DFT results

crystal, symmetry, case, method, result, lab value
YScN₂, "P4̄m2, no. 115", fixed YGaN₂ cell, PET-OMat-S+D3(BJ) (machine-learned potential), elastic tensor component C44 47.31 GPa; Voigt-Reuss-Hill Poisson ratio ν_VRH 0.444; longitudinal sound speed in the polycrystalline material 6.492 km s⁻¹; S-wave velocity of the polycrystalline material 2.058 km s⁻¹; Debye temperature from elastic constants 285.4 K, -
cubic diamond (carbon), -, -, LCBOP (force field), average volume per atom 5.7 Å³ per atom, volume 5.67 Å³/atom (diffraction)